Computed values

DFT-r2SCAN gives defect stannite ZnGa2Se4 (I-42m) an a-axis length of 5.463 Å and a c-axis length of 11.28 Å.
DFT-r2SCAN predicts that Ni substituting for Al (site 2 of 2) in LaIrAl2 (R3m) (1 in 16) has an a-axis length of 4.362 Å, a c-axis length of 15.82 Å, an average distance from the dopant site to its 6 nearest neighbors of 2.604 Å and a change in cell volume per atom of -1.352 %.
DFT-r2SCAN predicts that cobalt on the aluminum site (Co_Al) in Cu2Sb-type manganese aluminum germanide (12.5% Co-doped) has an a-axis length of 3.830 Å, a c-axis length of 5.984 Å, an average distance from the dopant site to its 9 nearest neighbors of 2.589 Å and a change in cell volume per atom of -1.526 %.
DFT-r2SCAN gives the Pt-Pd-Cu compound Pt2Pd3Cu (P4/mmm) an a-axis length of 2.757 Å and a c-axis length of 11.41 Å.
DFT-r2SCAN predicts that CaPd4Ge2 (P42/mnm) has an a-axis length of 7.917 Å and a c-axis length of 3.838 Å.
DFT-r2SCAN predicts that antimony on the iridium site (Sb_Ir) in NiAs-type IrSn (5.56% Sb-doped) has an a-axis length of 4.054 Å, a c-axis length of 5.571 Å, an average distance from the dopant site to its 8 nearest neighbors of 2.880 Å and a change in cell volume per atom of 2.144 %.
DFT-HSE06 gives germanium on the silicon site (Ge_Si) in LiGaSi2O6 (C2/c) (1/8 substitution) an a-axis length of 9.637 Å, a lattice parameter b of 8.645 Å, a c-axis length of 5.305 Å, an average distance from the dopant site to its 4 nearest neighbors of 1.733 Å and a change in cell volume per atom of 1.238 %.
DFT-r2SCAN predicts that Ir substituting for Cu in stannite Cu2HgSiTe4 (I-42m) (1 in 8) has an a-axis length of 6.170 Å, a c-axis length of 11.82 Å, an average distance from the dopant site to its 4 nearest neighbors of 2.558 Å and a change in cell volume per atom of 0.410 %.
r2SCAN+D3(BJ) gives Bi3Te2S (P-3m1) an a-axis length of 4.321 Å and a c-axis length of 23.88 Å. In the lab, it shows a = 4.316, c = 23.43 Å (X-ray diffraction).
DFT-r2SCAN predicts that the Mg-Y-Ir-Au compound Mg3Y3Ir2Au (P-62m) has an a-axis length of 7.361 Å, a c-axis length of 4.042 Å, a theoretical density of 8.065 g cm⁻³, an average nearest-neighbor distance of 2.839 Å and a shortest interatomic distance of 2.741 Å.
DFT-r2SCAN gives Zr substituting for La (site 1 of 2) in Ca3La3Sn4 (Amm2) (1 in 9) an a-axis length of 4.697 Å, a lattice parameter b of 11.70 Å, a c-axis length of 11.55 Å, an average distance from the dopant site to its 6 nearest neighbors of 3.237 Å and a change in cell volume per atom of -2.389 %.
DFT-r2SCAN predicts that gallium on the silicon site (Ga_Si) (next to 2 Hf, 2 Mo and 2 Pt) in hafnium molybdenum platinum silicide HfMoPt4Si6 (Pm) (1/12 substitution) has an a-axis length of 5.538 Å, a lattice parameter b of 3.565 Å, a c-axis length of 9.396 Å, an average distance from the dopant site to its 6 nearest neighbors of 2.601 Å and a change in cell volume per atom of 0.728 %.
DFT-r2SCAN predicts that chlorine on the germanium site (Cl_Ge) in B20 RuGe (P213) (12.5% Cl-doped) has an a-axis length of 4.895 Å, an average distance from the dopant site to its 13 nearest neighbors of 2.865 Å and a change in cell volume per atom of 2.559 %.
DFT-r2SCAN gives SiSn (P63mc) an a-axis length of 4.236 Å, a c-axis length of 6.991 Å, a theoretical density of 4.487 g cm⁻³, an average nearest-neighbor distance of 2.600 Å and a smallest separation between two non-hydrogen atoms of 2.600 Å.
DFT-PBEsol gives the Sr-Ag-Zn compound Sr5AgZn4 (P4/mmm) an a-axis length of 3.798 Å, a c-axis length of 19.44 Å, a theoretical density of 4.781 g cm⁻³, an average nearest-neighbor distance of 3.313 Å and a shortest interatomic distance of 3.312 Å.
r2SCAN+rVV10 predicts that the tin platinum selenide Sn2PtSe6 (C2/m) has an a-axis length of 13.71 Å, a lattice parameter b of 3.794 Å, a c-axis length of 8.802 Å, a theoretical density of 6.766 g cm⁻³, an average nearest-neighbor distance of 2.598 Å and a lattice angle β of the conventional cell of 103.6 °.
DFT-r2SCAN gives magnesium on the gold site (Mg_Au) in Rb-Au-Bi compound Rb2AuBi (Cmcm) (25% Mg-doped) an a-axis length of 11.23 Å, a lattice parameter b of 8.585 Å, a c-axis length of 6.612 Å, an average distance from the dopant site to its 2 nearest neighbors of 2.815 Å and a change in cell volume per atom of 0.208 %.
DFT-PBEsol predicts that Cd2Zn3S2Se3 (Cm) has an a-axis length of 6.970 Å, a lattice parameter b of 4.032 Å, a c-axis length of 16.75 Å, a theoretical density of 5.143 g cm⁻³, an average nearest-neighbor distance of 2.428 Å and a mean interatomic distance between sulfur and its 4 nearest neighbouring atoms of 2.448 Å.
DFT-r2SCAN gives gold on the yttrium site (Au_Y) in YB6 (yttrium hexaboride) (Pm-3m) (1/4 substitution) an a-axis length of 4.112 Å, an average distance from the dopant site to its 24 nearest neighbors of 3.018 Å and a change in cell volume per atom of 1.553 %.
DFT-r2SCAN gives Ti substituting for Nb in cubic perovskite BaNbO3 (Pm-3m) (12.5% Ti) an a-axis length of 4.087 Å, an average distance from the dopant site to its 6 nearest neighbors of 2.034 Å and a change in cell volume per atom of -0.939 %.
DFT-r2SCAN predicts that the Fe-Co-Ni compound Fe8Co7Ni (Fmmm) has an a-axis length of 8.027 Å, a lattice parameter b of 8.038 Å and a c-axis length of 11.35 Å.
DFT-r2SCAN predicts that Ca substituting for Na in NaLi2LaBi2 (C2/m) (1 in 4) has an a-axis length of 8.341 Å, a lattice parameter b of 4.817 Å, a c-axis length of 7.800 Å, an average distance from the dopant site to its 14 nearest neighbors of 3.346 Å and a change in cell volume per atom of 0.379 %.
DFT-r2SCAN predicts that Mn substituting for Al in Pt2CuAl (P4/mmm) (1 in 8) has an a-axis length of 3.970 Å, a c-axis length of 3.501 Å, an average distance from the dopant site to its 12 nearest neighbors of 2.716 Å and a change in cell volume per atom of 0.334 %.
DFT-r2SCAN predicts that Ge (germanium) (P43212) has an a-axis length of 5.943 Å and a c-axis length of 7.127 Å. Measurements on it find a = 5.93, c = 6.98 Å (γ, tP12, metastable, decompressed from β-Ge).